DFT results

Pt2Mo-type MoNi2 (Immm), (001) surface, 11.4 Å film by SevenNet-l3i5 (machine-learned potential) -> specific surface energy 2.57 J/m2
Ga4AlAs5 (Cm), (010) surface, 8.2 Å film by AM05 -> calculated bandgap 1.17 eV; vs experiment: Al0.2Ga0.8As (alloy, F-43m): band gap 1.7 eV (film, host layers of quantum well solar cell)
Co2AlSi2 (P-3m1) by PBEsol -> V/N 12.0 A^3/atom
Tl2CdGeTe4 (I-42m), (100) surface, 12.5 Å film by PBEsol -> VBM depth below vacuum 5.09 eV
AgCrSe2 (R3m, #160), +1% biaxial strain in the (0001) plane by HSEsol -> calculated max. energy gap near E_F 1.068 eV, calculated electronic gap between occupied and empty levels 1.068 eV, largest atomic spin magnetic moment 3.055 μ_B; vs experiment: unstrained AgCrSe2 (R3m): ordered moment 2.7 μB (for Cr, neutron diffraction); unstrained AgCrSe2 (ordered layered phase, R3m): band gap 0.5 eV (single crystal, optical conductivity from reflectivity)
K5Sr2Bi3 (I4/mmm, #139) by PET-OMat-S (machine-learned potential) -> V/N 45.4 A^3/atom
AlSe (C2/m, #12), 2D sheet, 1-layer slab by r2SCAN+D3(BJ) -> VBM depth below vacuum 5.31 eV
WC-type MoN (P-6m2) by r²SCAN -> density of states within about 0.4 eV of the Fermi energy 0.548 states/eV per atom
LaAuAl3(1 0 0) slab (I4mm, #107), thickness t = 8.8 Å by r²SCAN -> work function 4.08 eV
Cr (Im-3m) by WC (remark: doubtful) -> V/N 11.2 A^3/atom; vs experiment: volume 11.99 Å³/atom (diffraction)
Sc2SeTe2 (R-3m, #166), 2D sheet, 3 monolayers by PBE+D3(BJ) -> density of states within about 0.2 eV of the Fermi energy 0.113 states/eV per atom
SnSSe, 2D sheet by HSE03 (remark: doubtful) -> VBM depth below vacuum 6.83 eV
BaSnS2 (P21/c), (010) surface, 18.7 Å film by r²SCAN -> electron affinity (EA) 1.84 eV
TiSnS4 (C2/m), sheet, 3 layers by LDA (remark: doubtful) -> work function 6.52 eV
In3Al2As5 (R3m, #160) by LDA (remark: doubtful: the gap is so narrow that the bands may be crossed or inverted) -> calculated bandgap 0.07 eV
NiAg(1 1 0) slab (Pm-3m, #221), thickness t = 8.5 Å by PBEsol -> specific surface energy 1.44 J/m2